DFT results

Compound & Space group & Theory & Result & measured \\
\hline
triclinic C$_6$H$_{16}$F$_2$N$_4$O$_2$ & P1 & r2SCAN+rVV10 & mean atomic volume 7.8 Å³/atom & volume = 8.15 Å³/atom (293 K, diffraction) \\
trigonal Tl$_3$Cd$_2$NiF$_9$ & P-3m1 & r2SCAN+U & m$_e$* (∥ ab) 0.64 m_0; effective electron mass in the c direction 0.62 m_0 & - \\
cubic Ba$_4$CaSb$_3$O$_{12}$ & Im-3m & r2SCAN & real part of the relative permittivity at 633 nm 3.3; imaginary part of the dielectric constant at a wavelength of 633 nm 0.13 & - \\
hexagonal BaIn$_2$Bi$_2$ & P6$_3$/mmc & r2SCAN+rVV10 & colour parameter L* 76; colour parameter a* -1; CIELAB yellow-blue coordinate b* -3; C*$_{ab}$ 4 & - \\
hexagonal Y$_4$C$_2$SeS & P-6m2 & r2SCAN+SOC & valence-band spin splitting 0.00 meV; spin splitting Δ$_{CB}$ 0.00 meV & - \\
C20H10F2N2O2 & P-1 & r2SCAN+SOC & SOC-corrected r2SCAN band gap 2.96 eV & - \\
monoclinic Ba$_8$NiAu$_2$Zn & P2/m & r2SCAN & bulk modulus (K) 15.2 GPa & - \\
tetragonal Sr$_2$Rh$_4$BiSb$_3$ & P-4m2 & r2SCAN & DOS(E$_F$) (with SOC) 0.58 per eV per atom & - \\